DFT results

Compound  Symmetry  Case  measured  Functional  Volume [Å^3/atom]
Zn2Sn2As3P  P2221  -  -  r2SCAN+rVV10  24.3
Co7H  R-3m  -  -  DFT-PBEsol  9.3
Zr<sub>3</sub>CO<sub>4</sub>  R-3m, No. 166  -  -  r2SCAN+rVV10  11.6
Ba2HgAs2  Cmc21  -  -  r2SCAN+rVV10  32.2
CoBr<sub>2</sub>  Pnnm, No. 58  -  -  r2SCAN+rVV10  23.2
GaReI<sub>6</sub>  P-1, No. 2  -  -  r2SCAN+rVV10  38.3
FrNdCdPo<sub>2</sub>Te  Cmcm, No. 63  -  -  r2SCAN+rVV10  40.1
Ag2CuAsS4  I-42m  -  -  r2SCAN+rVV10  20.6
ThZr<sub>3</sub>Pt<sub>4</sub>  Cm, No. 8  -  -  DFT (r2SCAN)  20.5
ZrGe<sub>3</sub>  Pmma, No. 51  -  -  DFT (r2SCAN)  19.3
YV5Co3  R-3m  -  -  DFT (r2SCAN)  14.7
Ga<sub>2</sub>TaO<sub>5</sub>  Cc, No. 9  NM calculation  -  DFT (r2SCAN)  11.8
NbRuWTe6  P21  -  -  r2SCAN+rVV10  26.1
Ba<sub>2</sub>CaMnSe<sub>4</sub>  P2<sub>1</sub>/m, No. 11  -  -  DFT (r2SCAN)  30.0
MnO  P4<sub>2</sub>/mnm, No. 136  -  MnO (Fm-3m): volume 10.97 Å³/atom (diffraction)  hybrid DFT (HSE06)  13.8
Sr<sub>27</sub>Se<sub>20</sub>S<sub>6</sub>  R-3m, No. 166  -  -  r2SCANh  30.6
SiSeBr<sub>2</sub>  Pna2<sub>1</sub>, No. 33  -  -  DFT (r2SCAN)  33.4
HgBeO<sub>2</sub>  P1, No. 1  -  -  r2SCAN+rVV10  11.6
AlVSeS<sub>3</sub>  P1, No. 1  -  -  r2SCAN+rVV10  20.0
InZrSbO<sub>6</sub>  P2<sub>1</sub>/c, No. 14  -  -  r2SCAN+rVV10  12.1
NiPtS2  Pmmm  -  -  r2SCAN+rVV10  16.9
ordered In<sub>0.6</sub>Ga<sub>0.4</sub>Sb  Cmc2<sub>1</sub>, No. 36  -  -  r2SCAN+rVV10  32.0
Ba<sub>2</sub>Bi  I4/mmm, No. 139  -  -  r2SCAN+rVV10  44.3
Sc<sub>2</sub>Pd<sub>5</sub>Bi<sub>3</sub>  Pc, No. 7  -  -  r2SCAN+rVV10  20.8